Simulation summary

Q: What does HSE06+D3 give for C16H12O2 [P21]?
A: The calculated band gap is 3.7 eV.

Task: estimate the r²SCAN result for Si3Ge5 [R3m] (ε_biax = +1.5% in the (0001) plane).
Answer: strain energy Es 5.651 meV atom⁻¹ and direction-averaged in-plane stress σip (positive for tension) 2.830 GPa

Q: What does HSE06+D3 give for AuCl3 [P21/c] (at 8 GPa)?
A: The calculated band gap is 2.2 eV.

Q: What does r²SCAN give for SnO [Pmn2_1]?
A: The calculated band gap is 1.7 eV.
Measurements on SnO (P4/nmm) find a band gap of 0.7 eV.

Task: estimate the r²SCAN result for Ru4Zr2HfGe2Si2 [Immm] (lattice fixed to that of HfZr2Ni4Ge2Si2).
Answer: calculated band gap 0.0 eV

Task: estimate the PBEsol result for CoBaAgH6 [F-43m] (remark: doubtful).
Answer: orientationally averaged effective hole mass (harmonic average) 3.191 m_e

Task: estimate the rMS-RPBEl result for HfZrPd12In2 [I4/mmm].
Answer: average volume per atom 16 Å^3/atom

Task: estimate the PET-OMAD-S (machine-learned potential) result for TiNbAl6 [Cmmm].
Answer: average volume per atom 16 Å^3/atom

Task: estimate the MS-PBEl result for Co6FeGe [P-6m2].
Answer: DOS near EF (about ±0.2 eV) 0.774 states/eV per atom, spin polarization around the Fermi energy -55.02 % and max. atomic spin moment ms 2.723 μ_B

Q: What does OFR2 give for CrPt3 [P63/mmc] (spins up-up-down-down)?
A: The max. atomic spin moment ms is 2.926 μ_B and the E − E(FM start) is -34.88 meV per Cr atom.
In experiments on CrPt3 (Pm-3m), the ordered moment is 2.88 μB (for Cr, polarized neutron diffraction).

Q: What does PBEsol give for CoNiIn12 [I4/mmm] (+0.75% biaxial strain in the (110) plane)?
A: The average volume per atom is 23 Å^3/atom.

Q: What does LMBJ give for Mg4CaBaAs4 [Cmme]?
A: The me* is 0.32 m_e.

Task: estimate the LDA result for Ga2In2N3As [P3m1].
Answer: DOS near EF (about ±0.2 eV) 0.090 states/eV per atom

Q: What does r²SCAN give for CaPdInGe [R3m]?
A: The ΔHf is -0.5 eV per atom.

Task: estimate the HSE06 result for Cu2AgPSe4 [I-42m].
Answer: average volume per atom 22 Å^3/atom

Q: What does rVV10 give for Bi2Se2Te [R3m]?
A: The K0 is 37 GPa.